First-principles data

crystal	space group	system	method	remark	volume per atom [Å³/atom]	expt.
monoclinic YScO3	No. 11	-	r²SCAN	-	13	-
rhombohedral TaNb2C2	No. 166	-	PBEsol	-	13	-
orthorhombic Mg5Cu3	No. 65	-	HISS	-	17	-
tetragonal LaRh2GaGe	No. 107	-	r2SCAN+SOC	-	19	-
orthorhombic TaTi3Mo4	No. 25	-	r²SCAN	-	16	-
rhombohedral ZnSe2C2O6F6	No. 148	-	rVV10	-	14	-
D019 Fe3Sn	-	-	HSE12s	doubtful: the cells may be in different spin or electronic states, so their differences needn't come from the stated change	16	volume 13.98 Å³/atom (diffraction)
orthorhombic Mg2AsN3	No. 36	-	PET-MAD-S 1.6 (machine-learned potential)	-	12	-
MgCdSe2	P-4m2	-1.2% biaxial strain in the (001) plane	LDA	-	27	-
monoclinic Sn3PbS2Se2	No. 12	-	MACE-MPA-0 (machine-learned potential)	-	27	-
Ca2Al3GaTe8	Pm	-	r²SCAN	-	32	-
WC-type MoN	No. 187	-	r²SCAN	-	10	MoN (P63mc): volume 10.01 Å³/atom (diffraction)
tetragonal Mg2CdZnO4	No. 115	-	r²SCAN	-	13	-
tetragonal BeCdGe2As4	No. 82	+1% uniaxial strain along [001]	PBEsol	-	22	-
BaMgB2O5	C2	-	SevenNet-0 (machine-learned potential)	-	14	-
cubic Cs3OI	No. 221	-	SevenNet-0 (machine-learned potential)	-	42	-